1. Lu<sub>2</sub>Pd<sub>2</sub>Pb (P4/mbm): r²SCAN average volume per atom 21.4 Å^3/atom [lab value: volume = 21.07 Å³/atom (diffraction)]
2. YScFe<sub>4</sub>B<sub>4</sub> (P4/mmm): r²SCAN formation energy -0.41 eV/atom
3. TlBiO2 (Pmma): r²SCAN+rVV10 magnetic moment per atom 0.00 μB per atom
4. KBe4As3 (P4/mmm): r²SCAN+rVV10 theoretical density 3.63 g/cm^3, ΔE vs. competing phases -38 meV/atom, energy of cohesion 3.57 eV/atom
5. Bi2Ge7Te10 (R3m): r²SCAN+rVV10 formation energy -0.09 eV/atom
6. Mn<sub>3</sub>Fe<sub>2</sub>Se<sub>6</sub> (P31m): r²SCAN largest atomic magnetic moment 4.20 μB
7. Sr<sub>4</sub>Ni<sub>2</sub>Mn<sub>2</sub>O<sub>11</sub> (R-3m): r²SCAN theoretical density 5.15 g/cm^3, energy of cohesion 5.13 eV/atom
8. CsCaGeSe<sub>3</sub> (P-31m): PBE formation energy -1.17 eV/atom
9. NaMn<sub>4</sub>O<sub>8</sub> (C2/m), element: Na: r²SCAN+U E<sub>hull</sub> after complete Na extraction 52 meV/atom
10. BaAgO<sub>2</sub> (P4/mmm): PBEsol formation energy -1.51 eV/atom
11. CsK<sub>2</sub>Zn<sub>3</sub>As<sub>3</sub> (P6<sub>3</sub>/mcm): r²SCAN+rVV10 formation energy -0.56 eV/atom
12. layered perovskite Rb<sub>2</sub>NiF<sub>4</sub>, transition: Néel: r²SCAN linear response Curie-Weiss temperature from linear response -262 K, width of the magnon spectrum calculated by linear response 71 meV, spin-wave velocity (linear response) 31.0 km/s
13. NaBa<sub>2</sub>GdS<sub>4</sub> (Fmm2): r²SCAN calculated band gap E<sub>g</sub> 2.64 eV
14. Li<sub>5</sub>CdSnBi (R3m): PBE magnetic moment per atom 0.00 μB per atom
15. CaAl<sub>2</sub>Se<sub>4</sub> (R-3m): r²SCAN high-frequency dielectric constant ε<sub>∞</sub> (r2SCAN) 5.12
16. TaW<sub>2</sub>Co<sub>3</sub>P<sub>3</sub> (Amm2): PBE magnetic moment per atom 0.00 μB per atom
17. KWO<sub>3</sub> (Pm-3m): PBE modulus of rigidity 124 GPa, elastic modulus (E) 310 GPa
18. Y2Au2In (P4/mbm): r²SCAN average volume per atom 23.4 Å^3/atom
19. Li<sub>2</sub>HgO<sub>2</sub> (R-3): HSE06 calculated band gap E<sub>g</sub> 3.74 eV
20. Ce<sub>2</sub>Si<sub>7</sub> (Cmmm): r²SCAN formation energy -0.30 eV/atom
21. ordered MnSe<sub>0.5</sub>S<sub>0.5</sub> (P-6m2): HSE06 magnetic moment per atom 0.00 μB per atom
22. neodymium orthochromite (NdCrO<sub>3</sub>) (Pnma): r²SCAN (remark: 4f moments left out) largest atomic magnetic moment 2.34 μB, μ<sub>0M</sub> 0.00 T, energy gain of the FM state over the most stable alternative spin configuration -58 meV per magnetic atom [lab value: ordered moment = 2.6 μB (orthorhombic perovskite, for Cr, neutron diffraction)]
23. LaCo9Si4 (I4/mcm): r²SCAN formation energy -0.39 eV/atom
24. LiVO<sub>2</sub>F<sub>2</sub> (P2<sub>1</sub>/m): r²SCAN+U formation energy -2.72 eV/atom
25. orthorhombic perovskite yttrium orthoscandate: r²SCAN magnetic moment per atom 0.00 μB per atom
26. Rb<sub>3</sub>AlC<sub>8</sub>Cl<sub>6</sub> (P1): r²SCAN+rVV10 theoretical density 2.55 g/cm^3, energy of cohesion 5.39 eV/atom
27. Ta<sub>3</sub>S<sub>2</sub> (Aem2): r²SCAN+rVV10 formation energy -0.89 eV/atom
28. Sm<sub>4</sub>N (Pm-3m): r²SCAN average volume per atom 26.3 Å^3/atom
29. FeInIrO6 (P3): r²SCAN+U (remark: the magnetic order is undecided) magnetic moment per atom 0.00 μB per atom
30. La<sub>3</sub>Ge<sub>3</sub>Br<sub>2</sub> (C2/m): PBE theoretical density 5.92 g/cm^3, ΔE vs. competing phases -15 meV/atom, energy of cohesion 4.58 eV/atom, DOS(E<sub>F</sub>) 0.30 per eV per atom
31. Cs<sub>2</sub>Al<sub>2</sub>SiAs<sub>4</sub> (P4<sub>2</sub>/mcm): r²SCAN+rVV10 K<sub>0</sub> 29 GPa
32. NiCr<sub>2</sub>S<sub>4</sub> (C2/m): r²SCAN+rVV10 average volume per atom 16.1 Å^3/atom